At the rVV10 level, Hf2Br5Cl in Amm2 shows an average volume per atom of 29 Å^3/atom.
According to DFT-r2SCAN, Ta3Nb2 in C2/m, monoclinic (in the Nb2Mo3 lattice) has a minimum optical phonon frequency ω_min at the Γ point (imaginary modes negative) of 83.85 cm⁻¹.
At the DD-RSH-CAM level, GeF4 in I-43m (at 2 GPa) shows a theoretical E_gap of 13.3 eV.
According to DFT-HSE06, Bi2FeBa3O9 in P-3m1, trigonal (under 1.5 GPa) has a density of states N(E) averaged over approximately EF ± 0.4 eV of 0.060 states/eV per atom, an electron spin polarization in an energy window around EF of -38.20 % and a largest atomic spin magnetic moment of 4.107 μ_B.
At the DFT-r2SCAN level, Zn2V3TaC2 in P3m1, trigonal (remark: doubtful) shows an electron-phonon resistivity at 300 K of 116 uOhm cm.
According to DFT-HSE06, glaserite-type V2LuK3O8 has a ρ_calc of 3.816 g/cm^3, a ⟨dNN⟩ of 1.949 Å, a lattice parameter along the a axis of 5.888 Å, a lattice parameter c of 7.568 Å and a mean distance between the lutetium site and the 6 closest atoms of 2.212 Å. Experimentally, it has a = 5.855, c = 7.578 Å (293 K, diffraction).
According to DFT-PBEsol, CdPb2Se2Te in P-3m1, trigonal has a minimum optical phonon frequency ω_min at the Γ point (imaginary modes negative) of 51.61 cm⁻¹.
At the M05-2X level, magnesium telluride in P4/nmm, tetragonal shows a theoretical E_gap of 4.8 eV. Measurements on MgTe (F-43m) find a band gap of 3.6 eV.
According to TM, Zr4N in Pm-3m, cubic has a density of states N(E) averaged over approximately EF ± 0.2 eV of 0.877 states/eV per atom.
According to DFT-HSE06, Zn4PdPt2 in I4/mmm, tetragonal has an average volume per atom of 16 Å^3/atom.
According to DFT-r2SCAN, Ta4W5 in C2/m, monoclinic (in the W5Mo4 lattice) (remark: without LO-TO splitting) has a highest optical phonon frequency at Γ of 227 cm⁻¹.
At the DFT-r2SCAN level, GaScN2 in R-3m, rhombohedral (+2.4% axial strain in the [11-20] direction) shows a lattice parameter c of 14.84 Å, a ρ_calc of 5.610 g/cm^3, a ⟨dNN⟩ of 2.118 Å, a shortest Ga–neighbor distance in the first coordination shell of 2.092 Å, a first-shell Ga bond distance (max.) of 2.204 Å and an average transverse strain of -0.594 %.
According to DFT-r2SCAN, GaAlPSb in P-4m2 (at 6 GPa) has a minimum optical phonon frequency ω_min at the Γ point (imaginary modes negative) of 52.21 cm⁻¹, an average lattice thermal conductivity at 300 K of 26.65 W/m·K, an in-plane (⊥ c) lattice thermal conductivity at 300 K of 30.69 W/m·K, a lattice thermal conductivity κL along c at 300 K of 18.57 W/m·K and an average lattice thermal conductivity of the isotopically pure crystal at 300 K of 27.38 W/m·K.
At the DFT-HSE06 level, Al3In3Sb2As4 in P3m1, trigonal (under 4 GPa) (remark: without LO-TO splitting) shows a highest optical phonon frequency at Γ of 396 cm⁻¹.
According to DFT-HSE06, RuHf3 in Immm, orthorhombic has a minimum optical phonon frequency ω_min at the Γ point (imaginary modes negative) of 80.18 cm⁻¹.
According to DFT (LDA), Ca3N2 in P63/mmc has a theoretical E_gap of 0.8 eV. Measurements on Ca3N2 (α, anti-bixbyite, Ia-3) find a band gap of 1.55 eV.
At the DFT-HSE06 level, K4Na2AsBi in P-6m2, hexagonal shows an average volume per atom of 36 Å^3/atom.
At the DFT-HSE06 level, titanium(II) sulfide in P-6m2, hexagonal (applied [1-100]–[0001] shear of +2.25%) (remark: without LO-TO splitting) shows a highest optical phonon frequency at Γ of 403 cm⁻¹.
At the PET-OMAD-S (machine-learned potential) level, Ga2AlMoSc2 in C2/m, monoclinic shows a bulk modulus B0 of 103 GPa.
According to DFT (LDA), SrBa2O3 in P-3m1, trigonal has a Debye temperature from elastic constants of 344.8 K.
At the CAM-B3LYP level, B7N5P2 in I-4m2, tetragonal (under 10 GPa) (remark: doubtful: the k-mesh, or the interpolation on it, may be too coarse) shows a theoretical lowest direct band-gap energy E_dir of 7.365 eV.
According to DFT-HSE06, ZnMg2P2 in P3m1, trigonal has a theoretical E_gap of 1.7 eV.
At the DFT-HSE06 level, InGeTe2 in R-3m, rhombohedral ((0001) plane strained biaxially by -1.5%) shows a density of states N(E) averaged over approximately EF ± 0.2 eV of 0.343 states/eV per atom, a Fermi-surface average of vF of 8.387 10⁵ m/s and an average of the two in-plane principal stresses (tension taken as positive) of -1.141 GPa.
At the DFT-r2SCAN level, Zr4BN3 in Pm-3m shows an electron-phonon coupling parameter of 0.602 and a mean free path of electrons at 300 K of 6.173 nm.